Calculations on the (010) surface plane of GdSi (space group Pnma, orthorhombic) (3.8 Å film) with HISS yield a maximum spin magnetic moment on a single atom of 7.102 μB.
With OFR2, we obtain for RbVBr3 (space group P6_3/mmc, hexagonal) a maximum spin magnetic moment on a single atom of 2.611 μB. When RbVBr3 (P63/mmc) is measured, the ordered moment is 1.53 μB (for V, neutron diffraction).
With r²SCAN+rVV10, we obtain for NiIn2GeO6 (space group R3, rhombohedral) a maximum spin magnetic moment on a single atom of 1.679 μB.
With r2SCAN, we obtain for KLiTiCrSe4 (space group P2/m, monoclinic) a maximum spin magnetic moment on a single atom of 3.188 μB.
With PBEsol, we obtain for the (11-20) surface plane of Cs2NaMnH6 (space group P-3m1, trigonal) (9.3 Å film) a maximum spin magnetic moment on a single atom of 1.787 μB.
With PBEsol, we obtain for K2NiPbN6O12 (space group Fm-3) a maximum spin magnetic moment on a single atom of 1.354 μB.
With PBEsol, we obtain for a neutral Ag interstitial in ReAgF6 (space group R-3) (32-atom cell) a maximum spin magnetic moment on a single atom of 1.256 μB.
With rVV10, we obtain for Ba2CrNbO6 (space group Fm-3m, cubic) (remark: not the ground state) a maximum spin magnetic moment on a single atom of 2.650 μB.
Calculations on α-NiMoO4 with LDA+U+SOC yield a maximum spin magnetic moment on a single atom of 1.751 μB and a largest absolute orbital contribution to an atom's magnetic moment of 0.263 μB. In the lab, NiMoO4 (C2/m) shows an ordered moment of 1.62 μB (for Ni, 1.5 K, neutron powder diffraction).
Calculations on Co4PtNi8 (space group C2/m) with HSE12s (remark: doubtful: the cells may be in different spin or electronic states, so their differences needn't come from the stated change) yield a maximum spin magnetic moment on a single atom of 2.448 μB.
With PBEsol, we obtain for CePt2 (space group Fd-3m, cubic) a maximum spin magnetic moment on a single atom of 0.510 μB.
With PBEsol+U, we obtain for Ta2VO6 (space group P-31m, trigonal) a maximum spin magnetic moment on a single atom of 2.652 μB.